Computed values

Formula	Symmetry	Case	observed	Theory	Remark	Result
CsTlFBr	P4mm	-	-	PBE+rVV10L	-	conduction-band effective mass 0.45 m0
delta-TiN	-	-	volume = 9.49 Å³/atom (diffraction)	AM05	-	V/N 9 Å³ per atom
HfZrGe2O8	I-4m2	-4.5% equibiaxial strain in (001), other strain components zero	-	DFT (PBEsol)	-	average nearest-neighbor distance 1.763 angstrom; distance from germanium to the closest atom in its first coordination shell 1.712 angstrom; longest center-to-vertex distance in the Ge coordination polyhedron 1.713 angstrom
Ti2Ta2NbCo5	P4/mmm	(110)-plane biaxial strain: +3%	-	DFT (PBE)	doubtful	ΔE vs. the undeformed cell 10.88 meV per atom
Sr2TiNbO6	P4/mmm	+2.4% equibiaxial strain in (110), other strain components zero	-	MACE-MPA-0 (machine-learned potential)	-	ΔE vs. the undeformed cell 17.47 meV per atom; average in-plane stress (tensile positive) 8.437 GPa
SnGeSi2O8	P1	-0.8% [001] uniaxial strain	-	DFT (PBE)	-	V/N 18 Å³ per atom
CoCuAl4	R-3m	-	-	DFT (LDA)	-	calculated energy band gap 0.0 eV
ordered SnS1.5Se0.5	P3m1	pressurized to 0.5 GPa	-	PBE+D3(BJ)	-	V/N 23 Å³ per atom
Pb2HfSnO6	P4/mmm	-	-	DFT (PBEsol)	-	ΔEf -2.0 eV per atom
VO2(R)	-	-	-	PET-OMAD-S (machine-learned potential)	-	lowest zone-center optical phonon frequency (negative if imaginary) -117.2 cm⁻¹
WTiSi2	Pm	-0.8% [100] uniaxial strain	-	PET-MAD-S 1.6 (machine-learned potential)	-	ΔE vs. the undeformed cell 0.946 meV per atom; σ (uniaxial, tension positive) -2.663 GPa
FePtNi6	Cmcm	-	-	vdW-DF	-	magnetic moment per atom 0.8 μB per atom
TaWC2	P4/mmm	-	-	DFT (PBE)	-	density of states N(E) averaged over approximately EF ± 0.2 eV 0.409 states/eV per atom; Fermi-surface average of vF 8.151 10⁵ m/s; VRH shear modulus G 203.6 GPa; Young's modulus (Voigt–Reuss–Hill average) 510.4 GPa; c11 605.2 GPa; c12 322.7 GPa
TaWCN	Pmm2	+3% [001] uniaxial strain	-	PBE+SOC	-	density of states N(E) averaged over approximately EF ± 0.2 eV 0.102 states/eV per atom
Fe2PtNi9	Cmmm	-	-	DFT (PBEsol)	-	ΔEf -0.1 eV per atom
LiBiO3	R-3c	-	-	MACE-MPA-0 (machine-learned potential)	-	lowest zone-center optical phonon frequency (negative if imaginary) -131.8 cm⁻¹
AgPt2BiO4	I4/mmm	-	-	MACE-MPA-0 (machine-learned potential)	-	c44 24.09 GPa; ν (Hill average) 0.383
ordered W0.5Mo0.5N	Pmm2	-1% [100] uniaxial strain	-	revTPSS	doubtful: the average over energy may be far from the value at the Fermi level itself, and can even change the other way	density of states N(E) averaged over approximately EF ± 0.2 eV 0.519 states/eV per atom
MnCoGa2	I4/mmm	-	MnCoGa2 (Fm-3m): saturation moment per atom = 0.335 μB (5 K, magnetometry)	DFT (PBEsol)	-	magnetic moment per atom 0.0 μB per atom
rock-salt MgSe	-	-	MgSe (zinc blende, F-43m): band gap = 4.05 eV (300 K)	GW (G₀W₀@PBE)	-	calculated energy band gap 2.9 eV
CuCrS2	R3m	(0001)-plane biaxial strain: +2%	-	PBEsol+U	-	magnetic moment per atom 0.8 μB per atom
TiSiO4	I-4	(110)-plane biaxial strain: +1%	-	PET-OMat-S (machine-learned potential)	-	ΔE vs. the undeformed cell 1.115 meV per atom; average in-plane stress (tensile positive) 0.854 GPa
HfSeS	P-3m1	-	-	PBE+D3(BJ)	-	calculated energy band gap 0.2 eV
Ti2AuCuSi4	P-4m2	pressurized to 15 GPa	-	DFT (PBEsol)	-	density of states N(E) averaged over approximately EF ± 0.2 eV 0.432 states/eV per atom